DFT results

## tetragonal Al2LaO6Sc (space group I-42m)
PBEsol results
formation energy: -3.27 eV/atom

## orthorhombic CaCdO4Zn2 (space group Amm2)
r2SCAN results
calculated smallest direct gap: 1.232 eV

## orthorhombic ordered Sn0.5Ge0.5O2 (space group Pmn21), -2% biaxial strain in the (010) plane
WC results
volume: 10.9 Å³/atom

## tetragonal ordered Si0.5Sn0.5O2 (space group P-4m2)
PBEsol results
remark: doubtful
lattice constant c: 6.122 Å

## monoclinic O4TiV (space group P21/c)
PBE results
density of states within about 0.4 eV of the Fermi level: 0.424 states/eV per atom
spin polarisation near the Fermi level: 90.26 %
largest spin moment on one atom: 0.942 μB

## tetragonal Cu2Sn2Th (space group P4/nmm), -2% biaxial strain in the (001) plane
PET-OMat-S (machine-learned potential) results
energy relative to the unstrained cell: 4.553 meV/atom
mean in-plane stress, positive in tension: -1.839 GPa

## InGaScAlSe6 (space group R3)
SevenNet-0 (machine-learned potential) results
remark: without LO-TO splitting
highest zone-center phonon frequency: 263 cm-1

## monoclinic ordered In0.5Sc0.5N (space group Cm)
PBEsol0 results
calculated smallest direct gap: 3.454 eV

## RbCoNb2O7 (space group P2/c)
r2SCAN results
net magnetic moment: 0.00 μB/atom

## monoclinic aluminum niobate, -1.2% uniaxial strain along [100]
PBEsol results
lattice constant a: 12.01 Å
lattice constant b: 3.780 Å
lattice constant c: 6.481 Å
density: 4.356 g/cm³
mean distance to the nearest neighbour: 1.855 Å
shortest distance from Nb to its first shell of neighbours: 1.795 Å
measured: AlNbO4 (C2/m): a = 12.156, b = 3.735, c = 6.489 Å (X-ray powder diffraction, on the paper's own axes)

## cubic ordered Mg0.75Zn0.25O (space group Pm-3m)
r2SCAN results
volume: 9.4 Å³/atom

## Zr4S5Se3 (space group Cm)
PBEsol results
mean distance from the Zr site to its 6 nearest neighbours: 2.599 Å

## Ni2STe (space group Cm)
PBEsol results
density: 6.696 g/cm³
mean distance to the nearest neighbour: 2.210 Å
lattice constant a: 6.775 Å
lattice constant b: 3.580 Å
lattice constant c: 5.822 Å
β of the conventional cell: 103.3 °

## wurtzite copper(I) iodide (space group P63mc)
PBE results
lowest optical phonon at the zone centre (negative if imaginary): 29.62 cm⁻¹

## orthorhombic ordered W0.25Mo0.75N (space group Imm2), -2.4% uniaxial strain along [001]
LDA results
volume: 9.7 Å³/atom

## monoclinic Co3Ge2PdSi2 (space group Pm)
r2SCAN results
volume: 13.0 Å³/atom